Compound  Space group  System  Theory  Remark  Result  expt.
inverse perovskite lithium barium fluoride  -  compare: mixture  PBE against the same mixture  -  ΔE_PBE vs. competing-phase mixture 26 meV/atom  -
platinum vanadium chloride (PtVCl6)  R-3  -  r2SCAN+U  -  site magnetic moment (max.) 2.28 Bohr magnetons; magnetisation μ0M 0.00 T; min(E_non-FM) − EFM -26 meV per magnetic atom  -
sodium cadmium selenide (Na2CdSe2)  Ibam  -  r2SCAN meta-GGA  -  volumetric mass density 4.00 g/cm³; E_hull (compound itself excluded from the hull) 35 meV/atom; atomization energy per atom 2.71 eV/atom  -
scandia  R-3c  -  r2SCAN+U  -  volumetric mass density 3.92 g/cm³  Sc2O3 (Ia-3): density = 3.84 g/cm³ (ceramic, 298 K)
cesium hexabromoselenate  Fm-3m  -  G0W0 from r2SCAN (with r2SCAN's spin-orbit coupling added)  -  smallest direct bandgap in single-shot GW (G₀W₀) with spin–orbit effects 3.38 eV; lowest direct bandgap relative to the fundamental bandgap (one-shot GW with spin-orbit interaction) 0.22 eV  -
cubic SZO  Pm-3m  -  r2SCAN meta-GGA  -  formation enthalpy -3.55 eV/atom  SrZrO3 (Pnma): formation enthalpy = -1767.3 kJ/mol (298 K)
Heusler Co2TiAl  Fm-3m  -  r2SCAN meta-GGA  -  magnetization M 0.00 μB/atom  saturation moment per atom = 0.1875 μB (5 K, SQUID magnetometry)
gadolinium magnesium hydride (Gd3MgH4)  P4/mmm  -  r2SCAN meta-GGA  the magnetic order is undecided  site magnetic moment (max.) 6.95 Bohr magnetons; magnetisation μ0M 0.71 T; modulus of the electron spin polarization P(EF) 24 %; min(E_non-FM) − EFM -16 meV per magnetic atom  -
calcium nickel phosphide (Ca6NiP4)  P63mc  -  r2SCAN meta-GGA  -  volumetric mass density 2.81 g/cm³; E_hull (compound itself excluded from the hull) 78 meV/atom; atomization energy per atom 3.93 eV/atom  -
YHS  P-6m2  -  r2SCANh  -  magnetization M 0.00 μB/atom  -
lanthanum manganese cobalt silicide (LaMnCoSi2)  P4/nmm  -  r2SCAN meta-GGA  the magnetic order is undecided  magnetization M 0.12 μB/atom  -
Gd3AgGa5 intermetallic  P-62m  -  r2SCAN meta-GGA  -  shear modulus G 48 GPa; tensile modulus 120 GPa  -
barium manganese palladium oxide (Ba8Mn13Pd3O40)  P-1  -  r2SCAN+U  -  volume per atom 13.0 Å³ per atom  -
thallium tungsten oxide (Tl4WO5)  F-43m  -  r2SCAN meta-GGA  -  formation enthalpy -1.34 eV/atom  -
YPb2 intermetallic  Cmcm  -  r2SCAN meta-GGA  -  shear modulus G 31 GPa; tensile modulus 79 GPa  -
Li3AlF6  C2/m  -  r2SCAN meta-GGA  -  volumetric mass density 2.83 g/cm³; E_hull (compound itself excluded from the hull) 48 meV/atom; atomization energy per atom 4.79 eV/atom  -